Computed values

compound & space group & system & functional & remark & result & measured \\
\hline
In3S4 & #215 & - & revTPSS & doubtful: it includes the strain energy of another functional's geometry & formation energy -0.42 eV/atom & - \\
Ba2ZnAl & #44 & -2.25% equibiaxial strain in (100) & optB88-vdW & - & mean in-plane stress, positive in tension -1.408 GPa & - \\
TaMoMn & #74 & - & r²SCAN & - & magnetic moment 0.63 μB/atom & - \\
Mg4Zn3O7 & R3m & - & MACE-MPA-0+D3(BJ) (machine-learned potential) & - & formation energy -2.33 eV/atom & - \\
BaSn3O4 & #190 & - & MACE-MPA-0 (machine-learned potential) & - & elastic constant C44 29.05 GPa; Poisson's ratio (Hill average) 0.299; longitudinal speed of sound in a polycrystal 3.360 km/s; transverse speed of sound in a polycrystal 1.798 km/s; elastic Debye temperature 220.0 K & - \\
Pt5Ga3 & Pbam & - & PBEsol & - & volume 14.7 Å³/atom & Pt5Ga3 (Cmmm): volume 14.74 Å³/atom (diffraction) \\
Au5Ni4 & #12 & FM & LDA & - & density of states within about 0.4 eV of the Fermi level 1.453 states/eV per atom; largest spin moment on one atom 0.273 μB & - \\
BaCaRh4In2 & #10 & +2.4% equibiaxial strain in (001) & PET-OMat-S (machine-learned potential) & - & energy relative to the unstrained cell 7.992 meV/atom; mean in-plane stress, positive in tension 2.152 GPa & - \\
BaLuLiS2Te & #63 & - & PBEsol & - & volume 26.2 Å³/atom & - \\
WCo2Ni & #123 & - & BEEF-vdW & - & elastic constant C33 375.2 GPa; elastic constant C44 168.3 GPa; Poisson's ratio (Hill average) 0.282; longitudinal speed of sound in a polycrystal 5.842 km/s; transverse speed of sound in a polycrystal 3.219 km/s; elastic Debye temperature 469.0 K & - \\
C4H6Cl10Si4 & P-1 & - & GW (G₀W₀@PBE) & - & computed smallest direct gap 7.602 eV & - \\
MoAl2 & #181 & - & r2SCAN+SOC & - & computed band gap 0.00 eV & MoAl2 (phase not stated): band gap 0 eV (metallic, no gap) \\